GaLa2N3 (space group No. 15), Cu_La center | r2SCAN, against HSE06's band edges | defect donor level below the conduction band edge: 1.77 eV | acceptor level position above Ev: 0.85 eV | depth of the deepest Cu level: 0.95 eV
LiY2CuSe4 (space group P2/m) | DD-r2SCANH with spin-orbit coupling | minimum direct energy gap less the fundamental gap with the dielectric-dependent hybrid DD-r²SCANH: 0.30 eV
PdRb2GeO4 (space group No. 86) | DFT (r2SCAN) | net spin moment: 0.00 μB/atom
AlSr3HO4 (space group No. 140) | DFT (r2SCAN) | mass per unit volume: 4.65 g cm⁻³ | decomposition energy (negative if stable): -24 meV per atom | cohesive energy of the solid: 5.27 eV/atom
SnGa2ZnP4 (space group No. 82) | DFT (r2SCAN) | shear modulus G: 50 GPa | Young's modulus (Y): 125 GPa
Al2MgS4 (space group No. 164) | hybrid DFT (HSE06) | theoretical bandgap energy: 2.99 eV [measured: Al2MgS4 (Pnma): band gap = 4.33 eV (single crystal, 13 K, optical absorption)]
V2Cr2AlLiO8 (space group No. 44) | r2SCAN+U | theoretical bandgap energy: 1.26 eV
WV4Si3 (space group No. 140) | DFT (r2SCAN) | theoretical bandgap energy: 0.00 eV
Sc4BiSb3 (space group Pm-3m) | r2SCAN+rVV10 | theoretical bandgap energy: 0.00 eV
Fe2Mn3Ge2Si (space group No. 72) | DFT (r2SCAN) | formation energy per atom: -0.15 eV/atom
ScFeGe (space group Pnma) | DFT (r2SCAN) | volume: 16.3 Å³/atom
AlTi3O8 (space group P-4m2) | r2SCAN+U | K0: 191 GPa
ordered Cd0.5Zn0.5Se (space group No. 115) | r2SCAN+rVV10 | mass per unit volume: 5.52 g cm⁻³ | decomposition energy (negative if stable): 14 meV per atom | cohesive energy of the solid: 2.87 eV/atom
Zr2SbN2 (space group No. 164) | DFT (PBEsol) | mass per unit volume: 6.67 g cm⁻³ | decomposition energy (negative if stable): 178 meV per atom | electronic density of states at the Fermi level N(EF): 0.32 per eV per atom
Pt5Ni3 (space group No. 229) | DFT (r2SCAN) | net spin moment: 0.58 μB/atom
NbCo4Sb2Te2 (space group P42/m) | DFT (r2SCAN) | K0: 69 GPa
TiAlO3 (space group No. 155) | DFT (r2SCAN) | maximum local magnetic moment: 0.66 μB | volume magnetization μ0M: 0.25 T | E(lowest non-FM order) − E(FM): 34 meV per magnetic atom
AsP6 (space group P2) | vdW-DF3-opt2 | mass per unit volume: 2.55 g cm⁻³
NiAs-type BiNi(11-23) surface (space group No. 194), non-spin-polarized | DFT (r2SCAN) | specific surface energy: 0.79 J/m2
Ta2SrBaO7 (space group No. 71) | DFT (r2SCAN) | formation energy per atom: -3.33 eV/atom
Zn4PSeSCl(103) surface (space group No. 82) | DFT (r2SCAN) | specific surface energy: 0.53 J/m2
ordered NiGa0.25Al0.75 (space group No. 191) | DFT (r2SCAN) | mass per unit volume: 5.80 g cm⁻³ | decomposition energy (negative if stable): 125 meV per atom | cohesive energy of the solid: 4.50 eV/atom | electronic density of states at the Fermi level N(EF): 0.35 per eV per atom
VPt8 (space group I4/mmm), (411) surface | DFT (r2SCAN) | vacuum work function: 5.34 eV
RhSb (space group Pnma) | DFT (r2SCAN) | net spin moment: 0.00 μB/atom
GdBeAlO4 (space group Pnma) | DFT (r2SCAN) | volume: 9.8 Å³/atom
MnO5S(110) surface (space group No. 15) | HSE06, as a correction to r2SCAN+U+rVV10 (remark: edges about 0.9 eV higher on a face of like energy) | ionization energy (HSE06): 9.00 eV | depth of the HSE06 conduction band edge below the vacuum level at the most stable surface: 6.80 eV
Na3SbO4(011) surface (space group No. 13) | r2SCAN+rVV10 | specific surface energy: 0.86 J/m2
Sn8AgSrBa6O24 (space group No. 38) | r2SCANh | maximum local magnetic moment: 0.42 μB | volume magnetization μ0M: 0.02 T
Cs2Ta2Te3S3 (space group Cm) | r2SCAN+rVV10 | theoretical lowest direct bandgap: 0.57 eV
CaScHfN3 (space group P3112) | DFT (r2SCAN) | theoretical bandgap energy: 0.81 eV
Ir6ZnGa4Al (space group Immm) | DFT (r2SCAN) | formation energy per atom: -0.55 eV/atom
CoMn (space group No. 99) | DFT (r2SCAN) | mass per unit volume: 7.73 g cm⁻³ | decomposition energy (negative if stable): 55 meV per atom | cohesive energy of the solid: 4.11 eV/atom | electronic density of states at the Fermi level N(EF): 0.49 per eV per atom